DFT results

crystal; space group; case; theory; remark; average volume per atom [Å³ per atom]; measured
ErVO₄; I-4m2, no. 119; -; DFT (PBE); -; 13.6; ErVO4 (I41/amd): volume = 13.17 Å³/atom (diffraction)
NbMoRuCo; Pmmm; +2.4% biaxial strain in the (001) plane; DFT (PBEsol); -; 14.2; -
WMoSe₄; P-6m2, no. 187; -; PBE+D3(BJ); -; 19.8; -
CdAlGaS₄; I-4, no. 82; under biaxial strain of -1% in the (110) plane; DFT (PBEsol); -; 21.9; -
WCo₂Ni₂Si₇; R3m, no. 160; -; GFN1-xTB (tight binding); doubtful: it relaxed to a cell whose proportions differ from the given one's by over 8%; 15.5; -
In₃BN₄; P3m1, no. 156; -; SevenNet-l3i5 (machine-learned potential); -; 13.6; -
SrZrPd₄Al₄; P4mm, no. 99; -; DFT (PBE); -; 18.8; -
GeSb2Se4; I-4m2; at 4.5 GPa; DFT (PBEsol); -; 23.7; -
Mg₂Zn₂STe₃; Pm, no. 6; -; DFT (PBEsol); -; 27.9; -
Nb₂AsP; Imm2, no. 44; under biaxial strain of -1.5% in the (001) plane; PET-OMAD-S (machine-learned potential); -; 16.2; -
In; Pm-3m, no. 221; -; DFT (PBE); -; 29.2; In (I4/mmm): volume = 26.02 Å³/atom (diffraction)
vacancy-ordered double perovskite Rb2SnBr6; Fm-3m; at 2 GPa; DFT (LDA); -; 28.8; -
GeSi₂C₃; Cm, no. 8; -; DFT (PBEsol); -; 12.7; -
ScTiCu₂; P4/mmm, no. 123; -; PBE+D2; -; 15.9; -
Pt₂Ge; P6₃/mmc, no. 194; pressure: 4.5 GPa; PET-OMat-S (machine-learned potential); -; 15.6; -
Nb₃AlC₂; P6₃/mmc, no. 194; -1% uniaxial strain parallel to [0001]; MACE-MPA-0 (machine-learned potential); -; 13.6; -